Calculated properties

[r2SCAN] CuCrTiSe4 (#74): theoretical band gap = 0.00 eV
[r2SCAN] Sc4SeS3 (#65): theoretical band gap = 0.00 eV
[HSE06] Sc2Ti2O7 (#227): theoretical band gap = 3.97 eV
[r2SCAN+rVV10] LuGaO3 (#185): theoretical band gap = 3.34 eV
[HSE06] Mg2CdZn2Te5 (C2): theoretical band gap = 2.44 eV
[G0W0 with spin-orbit coupling] ZnInGaO4 (#160): theoretical band gap = 3.45 eV; vs experimental value: ZnInGaO4 (R-3m): band gap = 3.27 eV (powder, optical gap)
[DD-RSH-CAM with spin-orbit coupling] Ca3Ta2O8 (#88): theoretical band gap = 7.33 eV
[HSE06] Mn2VO5 (#62): theoretical band gap = 1.17 eV
[HSE06] Zn4Al2O7 (#194): theoretical band gap = 3.31 eV
[r2SCANh] AgScSe2 (#19): theoretical band gap = 1.70 eV
[HSE06] ZrSnTe4 (#36): theoretical band gap = 0.62 eV
[HSE06] Y4Te2SeS4 (#12): theoretical band gap = 2.18 eV
[r2SCAN] CaTiGeO5 (C2/c): theoretical band gap = 3.27 eV
[HSE06+D3] gamma-GaSe: theoretical band gap = 1.74 eV; vs experimental value: band gap = 2.0 eV
[PBEsol] A15 Nb3Sn (#223): theoretical band gap = 0.00 eV; vs experimental value: band gap = 0 eV (A15, a metal, no gap)
[r2SCAN+rVV10] In5Te6 (#166): theoretical band gap = 0.00 eV